Computed values

We ran PET-OMAD-S (machine-learned potential) on C2SiTi (P3m1) and found that its lowest optical phonon at the zone centre (negative if imaginary) is 71.53 cm⁻¹.
We ran PET-MAD-S 1.6 (machine-learned potential) on Ga4Al2P5As (Cm) and found that its volume is 21 Å³/atom.
When kappa-gallia (Pna21) is calculated with PBEsol (remark: doubtful), the hole mass (harmonic mean over directions) is 1.034 m_e.
When NdOI (P4/nmm) is calculated with PBEsol, the density is 6.532 g/cm³, the mean distance to the nearest neighbour is 2.658 Å, the lattice constant a is 4.004 Å, the lattice constant c is 9.107 Å and the mean distance from the I site to its 18 nearest neighbours is 3.885 Å. In the lab, it shows a = 4.056, c = 9.183 Å (PbFCl type).
When Al3AsN2 (P3m1) is calculated with SevenNet-0 (machine-learned potential), the bulk modulus is 121 GPa.
We ran LDA on As3Ga2In (Pm) (Pm ordering, 44% unlike pairs) and found that its computed band gap is 0.0 eV.
We ran MACE-MPA-0 (machine-learned potential) on Cu5NiO8 (R-3m) and found that its lowest optical phonon at the zone centre (negative if imaginary) is 125.9 cm⁻¹.
We ran GFN1-xTB (tight binding) on CuPt-ordered InP0.5As0.5 (R3m) ((0001)-plane biaxial strain: +2%, cell clamped out of plane) and found that its lowest optical phonon at the zone centre (negative if imaginary) is 35.24 cm⁻¹.
When cubic trilithium bismuthide is calculated with revPBE, the volume is 20 Å³/atom.
We ran PET-OMat-S (machine-learned potential) on ThAsTe (P4/nmm) and found that its volume is 28 Å³/atom.
We ran PET-OMat-S (machine-learned potential) on Hg4SSeTe2 (P3m1) and found that its formation energy is -0.1 eV/atom.
When LaIrIn5 (P4/mmm) (-0.8% biaxial strain in the (001) plane) is calculated with PET-MAD-S 1.6 (machine-learned potential), the volume is 24 Å³/atom.
When β-trisilicon tetranitride (-0.75% isotropic strain within the (0001) plane) is calculated with PBE+D3, the energy relative to the unstrained cell is 2.032 meV/atom and the mean in-plane stress, positive in tension is -4.147 GPa.
When Ba2ClP (R-3m) (+1.5% isotropic strain within the (10-10) plane) is calculated with PBEsol (remark: without LO-TO splitting), the highest zone-center phonon is 222 cm-1.
We ran PBE on Dy11Fe4In5Tl4 (Cmmm) and found that its lattice constant a is 14.43 Å, its lattice constant b is 21.52 Å and its lattice constant c is 3.738 Å.
When 1T-hafnium disulphide (+2% strain applied along the [11-20] axis) is calculated with GW (G₀W₀@PBE), the computed band gap is 1.8 eV. In the lab, unstrained HfS2 (1T octahedral layered, P-3m1) shows a band gap of 1.96 eV.
We ran PBE+D3 on ZnSiN2 (P-6m2) and found that its density of states within about 0.2 eV of the Fermi level is 0.384 states/eV per atom and its mean Fermi velocity is 3.468 10⁵ m/s.
When B1 gallium(III) nitride (+0.8% strain applied along the [111] axis) is calculated with PW91 (remark: doubtful), the hole mass (harmonic mean over directions) is 0.658 m_e. Experiment gives unstrained GaN (P63mc) a hole mass of 0.6 m_e (density-of-states).
When In6LaSc (P4/mmm) is calculated with PBEsol, the formation energy is -0.4 eV/atom.
When PPd3 (Pnma) (-1.6% strain applied along the [010] axis) is calculated with revTPSS, the density of states within about 0.4 eV of the Fermi level is 0.383 states/eV per atom.
We ran PBE on rhombohedral perovskite LaNiO3 and found that its density is 7.104 g/cm³, its mean distance to the nearest neighbour is 2.051 Å, its lattice constant a is 5.508 Å, its lattice constant c is 13.11 Å and its mean distance from the Ni site to its 6 nearest neighbours is 1.955 Å. In experiments on LaNiO3 (R-3c), the density is 7.212 g/cm³ (perovskite, from unit-cell volume) and a = 5.452, c = 13.157 Å (rhombohedral perovskite).
When rock-salt magnesia is calculated with r2SCAN, the volume is 9 Å³/atom. In the lab, it shows a volume of 9.33 Å³/atom (diffraction).
We ran PBE on Ti3V3GaGe (R3) and found that its density of states within about 0.2 eV of the Fermi level is 1.739 states/eV per atom.
We ran PBEsol on ordered CrSe0.5Te0.5 (P-3m1) and found that its density of states within about 0.2 eV of the Fermi level is 0.562 states/eV per atom, its spin polarisation near the Fermi level is 48.92 % and its largest spin moment on one atom is 3.605 μB.